Calculated properties

## WMo₃Se₂Te₆ (Cm)
SevenNet-l3i5 (machine-learned potential) results
remark: doubtful: it includes the strain energy of another functional's geometry
ΔE_f: -0.33 eV atom⁻¹

## Hf₄ZrN₅ (R3̄m), pressurized to 3 GPa
LAK results
calculated band gap: 0.00 eV

## WMoO₆ (Pmm2)
AM05 results
calculated minimum direct band gap: 0.576 eV

## Ge₂Si (C2/m), biaxial ε_∥ = +0.5%, (001) plane
GFN1-xTB (tight binding) results
V/N: 23.7 Å^3/atom

## beta-BiI, biaxial ε_∥ = +3.6%, (100) plane
r²SCAN results
m_e*: 0.18 m_e
experiment: BiI (C2/m): electron mass = 0.15 m_e (2.6e+18 carriers per cm³, in the basal plane, Shubnikov-de Haas cyclotron mass)

## Ag2S (Fm-3m)
r²SCAN results
V/N: 19.8 Å^3/atom
experiment: Ag2S (P21/c): volume = 18.93 Å³/atom (diffraction)

## MgZnSi2O6 (Cm), +2% uniaxial strain along [010]
PBE0@PBE results
calculated minimum direct band gap: 6.307 eV

## B2 LaHg, biaxial ε_∥ = +3%, (001) plane
r²SCAN results
V/N: 30.0 Å^3/atom
experiment: unstrained LaHg (Pm-3m): volume = 28.25 Å³/atom (diffraction)

## Li2AgGe (Fm-3m)
PBEsol results
calculated band gap: 0.00 eV

## LiYMn₃O₈ (P3m1)
PBE+U results
V/N: 11.1 Å^3/atom

## beta-Co
AM05 results
remark: doubtful
average DOS within approximately ±0.4 eV of the Fermi level: 2.277 states/eV per atom

## SiP2O7 (P63/m), +3% biaxial strain in the (0001) plane
HSE06@PBE results
calculated band gap: 7.84 eV